Calculated properties

GFN1-xTB (tight binding) gives rhombohedral WS2 (uniaxial strain ∥ [1-100]: +0.5%) (remark: doubtful: it relaxed to a cell whose proportions differ from the given one's by over 8%) an average volume per atom of 17 Å³ per atom. When unstrained WS2 (R3m) is measured, the volume is 17.74 Å³/atom (diffraction).
PET-OMAD-S (machine-learned potential) gives Sc5Sb4Se (I4/m) (-0.75% uniaxial strain along [100]) a strain energy of 0.504 meV atom⁻¹ and an axial stress under uniaxial loading (tensile positive) of -0.914 GPa.
evGW0@PBEsol gives Cs2BiSbO4 (C2, No. 5) a calculated direct gap E_g,dir of 3.868 eV.
DFT-r2SCAN gives MnCo6Ga6 (Immm, No. 71) a magnetic moment per atom of 1.0 μ_B/atom.
DFT-PBEsol predicts that Fe5Pt4Co (P4/mmm) has an isotropic aggregate V_S of 2.690 km s⁻¹ and an elastic-constant Debye temperature T_D of 381.1 K.
r2SCAN+D3(BJ) predicts that Ge2H6O2S (Cmcm, No. 63) has a calculated direct gap E_g,dir of 3.519 eV.
PBEsol+DMFT gives HfTiAg3 (P4mm, No. 99) (keeping the HfTiCu3 lattice) a calculated bandgap energy of 0.0 eV.
r2SCAN+rVV10 predicts that Mo2VReTe8 (Imm2) (-2% biaxial strain in the (010) plane) has a lattice parameter along the a axis of 3.463 Å, a b lattice parameter of 28.59 Å, a c of 6.013 Å, a theoretical density of 8.089 g/cm³, a ⟨d_NN⟩ of 2.687 Å and a min. Re–1NN distance of 2.672 Å.
DFT-PBEsol gives Zr6GaP2 (P-62m, No. 189) (remark: doubtful: the average over energy may be far from the value at the Fermi level itself, and can even change the other way) an electronic density of states near the Fermi level (within about 0.2 eV) of 0.402 states/eV per atom.
MACE-MPA-0 (machine-learned potential) gives Pb3Sn2HgTe6 (C2/m, No. 12) an average volume per atom of 33 Å³ per atom.
DFT-r2SCAN predicts that AuAlSnSe4 (I-4, No. 82) has an E_f of -0.5 eV atom⁻¹.
MACE-MPA-0 (machine-learned potential) predicts that Ta3Ir4Al (P4/mmm, No. 123) has a stiffness matrix element C44 of 113.5 GPa, a Poisson's ratio (Voigt–Reuss–Hill average) of 0.318, a polycrystalline P-wave velocity of 4.926 km s⁻¹, an isotropic aggregate V_S of 2.544 km s⁻¹ and an elastic-constant Debye temperature T_D of 340.0 K.
DFT-PBEsol predicts that LiLa2AuO2Te2 (P-4m2, No. 115) (remark: without LO-TO splitting) has a highest Γ-point phonon frequency of 403 cm^-1.
PET-MAD-S 1.6 (machine-learned potential) gives BaHfSe3 (I4/mcm, No. 140) a stiffness matrix element C44 of 23.67 GPa, a Poisson's ratio (Voigt–Reuss–Hill average) of 0.292, a polycrystalline P-wave velocity of 4.012 km s⁻¹, an isotropic aggregate V_S of 2.174 km s⁻¹ and an elastic-constant Debye temperature T_D of 238.0 K.
HSE06+D3 gives β-KrF2 (8 GPa) a lowest q = 0 optical phonon frequency ν_opt (minus sign if imaginary) of 39.84 cm^-1.
DFT (LDA) predicts that Ba2LaSbO6 (Fm-3m, No. 225) (keeping the Ba2DySbO6 lattice) has a calculated bandgap energy of 4.4 eV.